Calculated properties

With PET-OMAD-S (machine-learned potential), we obtain for Pt (under biaxial strain of +2.25% in the (111) plane) a V/N of 15.2 Å³/atom. Measurements on unstrained Pt (Fm-3m) find a volume of 15.08 Å³/atom (diffraction). With MACE-MPA-0 (machine-learned potential), we obtain for CuPtZr4 (space group Cmmm, no. 65) a V/N of 19.8 Å³/atom. Calculations on Mg2HfZrN4 (space group P2/m) (+1.2% biaxial strain in the (010) plane) with PET-OMat-S (machine-learned potential) yield a V/N of 11.7 Å³/atom. Calculations on SnS2 (space group Fd-3m, no. 227) with DFT-HSE06 yield a V/N of 23.6 Å³/atom. Calculations on Cu3Au-type Ir3V with DFT-PBEsol yield a V/N of 13.7 Å³/atom. Experimentally, it has a volume of 13.85 Å³/atom (diffraction). With PET-OMat-S (machine-learned potential), we obtain for In2S2Se (space group I4_1md, no. 109) a V/N of 32.5 Å³/atom. With DFT (LDA), we obtain for Zr2Se (space group P6_3/mmc, no. 194) (under biaxial strain of +0.5% in the (11-20) plane) a V/N of 20.9 Å³/atom. When unstrained Zr2Se (Pnnm) is measured, the volume is 19.98 Å³/atom (diffraction). With MS-PBEl, we obtain for AuLa2Ca (space group R-3m, no. 166) a V/N of 37.9 Å³/atom. With DFT-HSE06, we obtain for ordered Hg0.25Cd0.75Te (space group Pmm2, no. 25) a V/N of 35.3 Å³/atom. Calculations on Ga3SbN3As (space group P3m1, no. 156) with DFT (LDA) yield a V/N of 14.4 Å³/atom. With SevenNet-0 (machine-learned potential), we obtain for Sn2Pb3CdS6 (space group Pm, no. 6) (3 GPa) a V/N of 24.2 Å³/atom. Calculations on ordered TiSSe0.5Te0.5 (space group P3m1, no. 156) with vdW-DF3-opt1 yield a V/N of 20.9 Å³/atom. Calculations on Pd2InGa (space group P4/mmm) with vdW-DF-cx yield a V/N of 16.2 Å³/atom. With DFT-r2SCAN, we obtain for ZnBe3Se4 (space group P-43m, no. 215) a V/N of 18.6 Å³/atom. Calculations on B3N2P (space group I-4m2, no. 119) ([100] axis strained uniaxially by +3%) with AM05 yield a V/N of 7.7 Å³/atom. With HSEsol, we obtain for GaPt2Mn (space group Fm-3m, no. 225) a V/N of 14.6 Å³/atom.